Formula  Space group  System  experiment  Method  Remark  Result
HfMoSe₄  P2/m  on the lattice of HfVSe4  -  DFT-LDA  -  net spin moment 0.00 Bohr magnetons per atom
Ga₃AlP₃Sb  Amm2  -  -  DFT-LDA  -  lowest zone-center optical phonon frequency (negative if imaginary) 53.69 cm^-1
SiGe  Cm  -1.2% uniaxial strain along [010]  -  CHGNet 0.3.0 (machine-learned potential)  -  average volume per atom 22.0 Å^3/atom
D022 NbPd₃  I4/mmm  +1.6% biaxial strain in the (100) plane, other dimensions held  -  GGA-PBE  -  density of states within about 0.2 eV of the Fermi energy 0.513 states/eV per atom; average band velocity magnitude at E_F 4.320 10⁵ m/s; strain energy per atom 9.848 meV per atom; direction-averaged in-plane stress σ_ip (positive for tension) 6.254 GPa
W₂Ti₂Si₃Ge  Pmm2  -  -  vdW-DF  -  E_f -0.10 eV/atom
LaInPb  I41md  -  -  GGA-PBE  -  density of states within about 0.2 eV of the Fermi energy 0.628 states/eV per atom
Ag₂Na₂Cl₃Br  Pmm2  +2.4% biaxial strain in the (001) plane  -  PBE0@PBE  -  calculated smallest direct gap 4.411 eV
3C-silicon carbide  F-43m  -  formation enthalpy = -65.3 kJ/mol (cubic, beta, 298.15 K)  GGA-PBE  doubtful: it includes the strain energy of another functional's geometry  E_f -0.27 eV/atom
SnSi₇  Amm2  -  -  r²SCAN  -  average volume per atom 21.7 Å^3/atom
YSc2Al2N5  R3m  -  -  MACE-MPA-0 (machine-learned potential)  -  VRH shear modulus G 121.2 GPa; polycrystalline Young's modulus (Hill) 301.9 GPa; elastic constant C11 379.3 GPa; elastic constant C12 132.5 GPa; elastic constant C13 85.53 GPa; elastic constant C33 413.6 GPa
Co₃PdSi₄  R3  +1% biaxial strain in the (10-10) plane  -  PET-OMat-S (machine-learned potential)  -  strain energy per atom 2.238 meV per atom; direction-averaged in-plane stress σ_ip (positive for tension) 3.106 GPa
Sn₃Si₅  C2/c  -2.4% uniaxial strain along [100]  -  PBE0@PBE  -  calculated smallest direct gap 1.556 eV
BaSrZr₂O₆  P4/mmm  +1.6% uniaxial strain along [001]  -  GGA-PBEsol  -  electron band mass 0.48 m_e
ZnCdO₂  P4/mmm  -  -  DFT-LDA  doubtful: it includes the strain energy of another functional's geometry  E_f -1.43 eV/atom
TaWRu₂  Pmmm  at 15 GPa  -  GGA-PBEsol  -  average volume per atom 14.4 Å^3/atom
ZnCl2  -  sheet  -  revPBE  -  calculated smallest direct gap 4.758 eV
Fe4PbSi3  R3  -  -  GGA-PBEsol  doubtful: it includes the strain energy of another functional's geometry  E_f -0.11 eV/atom
tetragonal lead titanate  -  +1% biaxial strain in the (110) plane  unstrained PbTiO3 (P4mm): volume = 12.66 Å³/atom (90 K, diffraction)  optB88-vdW  -  average volume per atom 13.2 Å^3/atom
germanium dioxide  C222₁  +1% biaxial strain in the (001) plane  unstrained GeO2 (phase not stated): density = 4.228 g/cm³ (given as specific gravity)  GGA-PBEsol  -  unit-cell parameter a 5.084 Å; lattice parameter b 9.116 Å; length of lattice vector c 8.599 Å; mass per unit volume 3.487 g/cc; average distance from each atom to its closest neighbor 1.739 Å; shortest O–neighbor distance in the first coordination shell 1.726 Å
B₂NSb  P-6m2  -  -  optB88-vdW  -  average volume per atom 15.9 Å^3/atom
Ca₂Cr₂O₅  Pbam  -  -  r²SCAN  not the ground state  net spin moment 0.67 Bohr magnetons per atom
Rb₃Cl₂Br  P-6m2  -  -  HSE06@PBE  -  calculated band gap 5.35 eV
CdZnIn₄O₈  F-43m  +1.5% uniaxial strain along [001]  -  GGA-PBEsol  -  strain energy per atom 0.941 meV per atom; uniaxial tensile stress (negative in compression) 1.448 GPa
BaSrTi2O6  P4/mmm  -3% biaxial strain in the (110) plane  -  GGA-PBE  -  average volume per atom 12.1 Å^3/atom
Ti6GaAlC2  P4/mmm  -  -  r²SCAN  -  density of states within about 0.2 eV of the Fermi energy 0.566 states/eV per atom
Cu₆GaPb  Pmm2  -1% uniaxial strain along [100]  -  GGA-PBEsol  -  longest Ga–X distance (X = first-shell neighbor) 2.837 Å; average transverse strain 0.472 %
rock-salt sodium iodide  -  -  -  GGA-PBEsol  -  electron band mass 0.26 m_e
FeCo₂Ni₃  C2/m  -  -  GGA-PBEsol  -  shortest Ni–neighbor distance in the first coordination shell 2.433 Å; longest Ni–X distance (X = first-shell neighbor) 2.492 Å
NaLiNbSe2  P3m1  -  -  GGA-PBE  -  unit-cell parameter a 3.573 Å; length of lattice vector c 10.07 Å; mass per unit volume 4.190 g/cc; average distance from each atom to its closest neighbor 2.688 Å
CrFeCl₄  Cm  +2.4% biaxial strain in the (001) plane, other dimensions held  -  DFT-LDA  -  density of states within about 0.2 eV of the Fermi energy 0.768 states/eV per atom; near-E_F spin polarization -23.02 %; largest on-site spin moment 3.716 μ_B; strain energy per atom 7.607 meV per atom; direction-averaged in-plane stress σ_ip (positive for tension) 2.443 GPa
GaAlAs₂  P3m1  on the lattice of GaAlP2  -  PET-MAD-S 1.6 (machine-learned potential)  -  bulk modulus B 113 GPa
HfSi3C2Ge2  Amm2  -  -  GGA-PBEsol  -  density of states within about 0.2 eV of the Fermi energy 0.221 states/eV per atom